DFT results

Formula	Space group	Case	Theory	Remark	Result	expt.
Ir2GaSb	P-6m2, no. 187	strained +4.5% in shear between [11-20] and [1-100]	SCAN	-	average DOS within approximately ±0.2 eV of the Fermi level 0.377 states/eV per atom; mean Fermi speed 7.734 10⁵ m/s	-
MoSSe	P3m1, no. 156	-	PBE+D3(BJ)	-	average volume per atom 18 Å^3/atom	-
InAl2N3	P3m1, no. 156	-	PBE0@PBE	-	theoretical bandgap 3.0 eV	-
SnGe2Si	Cm	-	HSE06 hybrid DFT	-	theoretical bandgap 0.4 eV	-
hexagonal La2O3	P-3m1	-	r2SCAN meta-GGA	doubtful: it includes the strain energy of another functional's geometry	ΔE (vs. Ia-3 phase) -1.18 meV/atom	-
Mg3PAs	Pmm2, no. 25	(010) plane strained biaxially by +1.5%	GW (G₀W₀@PBE)	-	theoretical bandgap 2.0 eV	-
LiC	Immm, no. 71	-	HSE06@PBE	-	theoretical bandgap 4.5 eV	-
CuAu-ordered Ga2PAs	P-4m2	-3% biaxial strain in the (001) plane, other dimensions held	HSE06@PBE	-	theoretical bandgap 1.6 eV	unstrained Ga2PAs (alloy, F-43m): band gap = 2.0 eV (300 K)
SrSc2B2O7	R32, no. 155	-	HSE06 hybrid DFT	-	theoretical bandgap 6.0 eV	-
Pb2BiTaO6	Amm2, no. 38	(001) plane strained biaxially by +0.8%	DFT (PBE)	-	length of lattice vector a 8.175 Å; b lattice parameter 6.445 Å; c-axis lattice parameter 6.794 Å; crystallographic density Dx 8.354 g cm⁻³; average nearest-neighbor distance ⟨dNN⟩ 2.084 Å; shortest bond length from Ta to its first coordination sphere 1.847 Å	-
La2ScAl3O9	P-3m1, no. 164	-	MACE-MPA-0 (machine-learned potential)	-	enthalpy of formation -3.3 eV atom⁻¹	-
InSbSTe2	R3m, no. 160	-	optB88-vdW	-	softest optical mode frequency at q = 0 (negative if unstable) 31.80 1/cm	-
Zn6S5Se	P3m1, no. 156	-	PET-MAD-S 1.6 (machine-learned potential)	-	enthalpy of formation -1.0 eV atom⁻¹	-
Sr2TiSnO6	P4/mmm, no. 123	-	PET-OMAD-S (machine-learned potential)	without LO-TO splitting	highest Γ-point phonon frequency 793 1/cm	-
Ba2SiVS6	P-3m1, no. 164	-	DFT (PBEsol)	-	enthalpy of formation -1.3 eV atom⁻¹	-
In2PSb	P3m1, no. 156	at the lattice parameters of In2AsSb	r2SCAN meta-GGA	doubtful	average DOS within approximately ±0.2 eV of the Fermi level 0.033 states/eV per atom	-
Ti3Ir3GeSi2	P-62m, no. 189	-	DFT (PBE)	-	average volume per atom 15 Å^3/atom	-
gallium monoarsenide	-	strained +6.75% in shear between [110] and [001]	optB88-vdW	-	softest optical mode frequency at q = 0 (negative if unstable) 243.9 1/cm	-
ZrSiC2	P63mc, no. 186	-	DFT (PBEsol)	doubtful	⟨ε∞⟩ 18.09; long-wavelength refractive index n∞ averaged over polarisation directions 4.253	-
Fe2Co3Ni3	P4mm, no. 99	(110) plane strained biaxially by +1.5%	EAM (force field)	-	strain energy 4.584 meV/atom; ⟨σ∥⟩ (tension positive) 4.308 GPa	-
AlInGa4As6	Cm, no. 8	ε_biax = +3.6% in the (001) plane, all other strains zero	DFT (PBEsol)	without LO-TO splitting	highest Γ-point phonon frequency 324 1/cm	-
SnGeSeTe	-	sheet, +1.6% uniaxial strain in its plane, at right angles to a shortest lattice vector	HSE06@PBE	doubtful: the step to a band edge, which was taken from another method's bands, may not hold here	theoretical bandgap 0.8 eV	-
Ga2SeS	P-6m2, no. 187	-	r2SCAN+rVV10	-	average volume per atom 23 Å^3/atom	-
Ba2OFCl	Cmme, no. 67	-	DFT (PBE)	-	effective mass of electrons 0.50 m_e	-
Ga2AsSb	P-4m2, no. 115	pressurized to 1 GPa	DFT (PBE)	-	average volume per atom 21 Å^3/atom	-
aluminum(III) oxide	R3m, no. 160	-	PBE+D3	doubtful	theoretical smallest valence-to-conduction band gap at the same k-point 4.113 eV	Al2O3 (α (sapphire), R-3c): band gap = 8.8 eV
cubic calcium ruthenium trioxide	Pm-3m, no. 221	-	r2SCAN meta-GGA	not the ground state	average volume per atom 12 Å^3/atom	CaRuO3 (Pnma): volume = 11.29 Å³/atom (diffraction)
Sr2HfRuO6	C2/m	-	DFT (PBE)	-	average volume per atom 13 Å^3/atom	-
CaPd5	P6/mmm	-0.8% biaxial strain in the (0001) plane	DFT (PBEsol)	-	length of lattice vector a 5.215 Å; c-axis lattice parameter 4.411 Å; crystallographic density Dx 9.145 g cm⁻³; average nearest-neighbor distance ⟨dNN⟩ 2.696 Å; shortest bond length from Ca to its first coordination sphere 3.011 Å; longest Ca–X distance (X = first-shell neighbor) 3.415 Å	unstrained CaPd5 (P6/mmm): a = 5.147, c = 4.224 Å (diffraction)
Zn2SSe	P-4m2	-	HSE06@PBE	-	theoretical bandgap 2.5 eV	-
indium metal	Fm-3m, no. 225	-	DFT (PBEsol)	-	average DOS within approximately ±0.2 eV of the Fermi level 0.437 states/eV per atom; mean Fermi speed 14.90 10⁵ m/s	-
TiV3O8	P2/m, no. 10	pressurized to 5 GPa	DFT (PBEsol)	-	theoretical bandgap 0.0 eV	-